According to HSE06, rhombohedral Cu$_3$NbSe$_3$S (#160) (under biaxial strain of +2% in the (11$\bar{2}$0) plane) has a calculated VBM–CBM gap of 2.3 eV.
According to PBE+U, monoclinic GdEuP$_6$ (#12) has a net spin moment of 1.8 μB/atom.
According to PET-MAD-S 1.6 (machine-learned potential), trigonal ordered Mg$_{0.25}$Zn$_{0.75}$S$_{0.5}$Se$_{0.5}$ (#156) has a minimum optical phonon frequency ω$_{min}$ at the Γ point (imaginary modes negative) of 46.41 1/cm.
According to LDA, Sn3CdO4 (R3m) (at 1 GPa) has an average volume per atom of 17 Å^3/atom.
At the LDA level, tetragonal NaLaHfSnO$_6$ (#82) shows a calculated lowest direct band-gap energy E$_{dir}$ of 3.982 eV.
According to PBE, rhombohedral YGaO$_3$ (#155) (using the YAlO$_3$ cell parameters) has a mean nearest-neighbor separation of 2.043 angstrom and an average Ga-site bond length (6 nearest neighbors) of 2.031 angstrom.
According to PET-OMat-S (machine-learned potential), trigonal PtCuSn$_2$ (#164) (remark: without LO-TO splitting) has a highest optical phonon frequency at Γ of 217 1/cm.
According to PBE, Li2NbSbSe6 (R-3) has an average volume per atom of 24 Å^3/atom.
According to PET-OMAD-S+D3(BJ) (machine-learned potential), tetragonal ordered PbZr$_{0.5}$Ti$_{0.5}$O$_3$ (#99) (+1.5% strain along [100], no Poisson relaxation) has an elastic strain energy of 2.102 meV/atom and an axial stress under uniaxial loading (tensile positive) of 3.411 GPa.
According to PBEsol, hexagonal Y$_4$As$_2$O$_3$ (#187) has an average volume per atom of 18 Å^3/atom.
At the PBE level, trigonal CdMn$_3$Te$_4$ (#164) (FM) shows an average volume per atom of 25 Å^3/atom.
At the HSE06 level, monoclinic VPtS$_4$ (#10) (P = 2 GPa) shows a maximum spin magnetic moment on a single atom of 1.455 μ_B.
According to PBEsol, hexagonal MoN (molybdenum mononitride) (#194) (under biaxial strain of +1.6% in the (0001) plane) has an average volume per atom of 10 Å^3/atom. Measurements on unstrained MoN (P63mc) find a volume of 10.01 Å³/atom (diffraction).
According to PBEsol, trigonal Hf$_2$Zr$_4$CO$_5$ (#156) has a density of states N(E) averaged over approximately E$_F$ ± 0.4 eV of 0.406 states/eV per atom.
According to PBE, CaS (Fm-3m) (on the lattice of CaSe) has a calculated lowest direct band-gap energy E$_{dir}$ of 3.310 eV. As measured, unstrained CaS (NaCl structure, Fm-3m) has a smallest direct gap of 5.34 eV (2 K, at X).
According to RPBE, cubic BaS (barium sulphide) (#216) has a calculated VBM–CBM gap of 3.1 eV. When BaS (rock salt, Fm-3m) is measured, the band gap is 3.78 eV (indirect).
At the PBE+D3(BJ) level, In7AlP8 (P-42m) shows an average volume per atom of 25 Å^3/atom.
According to PBE, hexagonal ordered YIn$_{0.5}$Ga$_{0.5}$O$_3$ (#187) has a calculated VBM–CBM gap of 2.2 eV.
At the r²SCAN+rVV10 level, rhombohedral WCo$_2$Ni$_2$Si$_7$ (#160) shows an average volume per atom of 13 Å^3/atom.
At the PET-OMAD-S (machine-learned potential) level, tetragonal Ca$_2$ZnP$_2$ (#139) shows a shear modulus (VRH average) of 16.39 GPa, a VRH Young's modulus of 43.57 GPa, an elastic stiffness constant C$_{11}$ of 82.91 GPa, an elastic stiffness constant C$_{12}$ of 32.75 GPa, an elastic stiffness constant C$_{13}$ of 11.01 GPa and an elastic stiffness constant C$_{33}$ of 107.0 GPa.
According to rSCAN, monoclinic TiSnTe$_4$ (#10) (using the ZrSnTe$_4$ cell parameters) has a density of states N(E) averaged over approximately E$_F$ ± 0.2 eV of 0.436 states/eV per atom.
According to PBE, orthorhombic Ta$_3$Mo$_5$Si$_8$ (#25) has a density of states N(E) averaged over approximately E$_F$ ± 0.4 eV of 0.512 states/eV per atom.
According to MACE-MPA-0 (machine-learned potential), hexagonal GeHfO$_4$ (#187) (remark: without LO-TO splitting) has a highest optical phonon frequency at Γ of 935 1/cm.
According to PBEsol, orthorhombic FeCoB$_2$ (#26) (under biaxial strain of -1.2% in the (001) plane) has a net spin moment of 0.3 μB/atom.
At the r²SCAN level, sinoite (disilicon dinitride oxide) (ε$_{biax}$ = -2.4% in the (001) plane, all other strains zero) shows an elastic strain energy of 14.02 meV/atom and a mean in-plane stress σ$_∥$ (positive = tensile) of -7.685 GPa.
According to MACE-MPA-0 (machine-learned potential), Ag3In4Sn (Pm) (+2% uniaxial strain along [001], other dimensions held) has an elastic strain energy of 1.218 meV/atom and an axial stress under uniaxial loading (tensile positive) of 0.808 GPa.
At the GW (G0W0 from PBEsol) level, hexagonal Ga$_2$AlN$_3$ (#186) shows a calculated lowest direct band-gap energy E$_{dir}$ of 3.865 eV. Experimentally, Ga2AlN3 (alloy, P63mc) has a band gap of 4.09 eV (film, photoluminescence peak).
At the HSE03 level, Bi2RuAlO6 (I4/m) shows a maximum spin magnetic moment on a single atom of 0.653 μ_B.
According to PBEsol, orthorhombic PbZrO$_3$ (PZO) (#38) has a minimum optical phonon frequency ω$_{min}$ at the Γ point (imaginary modes negative) of -69.70 1/cm.
At the HSE06 level, geikielite (magnesium metatitanate) shows a calculated lowest direct band-gap energy E$_{dir}$ of 5.272 eV. When it is measured, the band gap is 3.7 eV (298 K).
At the revTPSS level, orthorhombic Na$_2$GeO$_3$ (sodium germanate) (#36) (remark: doubtful: it includes the strain energy of another functional's geometry) shows a formation energy per atom of -1.8 eV atom⁻¹.
At the PBE level, cubic LuF$_3$ (lutetium trifluoride) (#221) shows an average volume per atom of 19 Å^3/atom.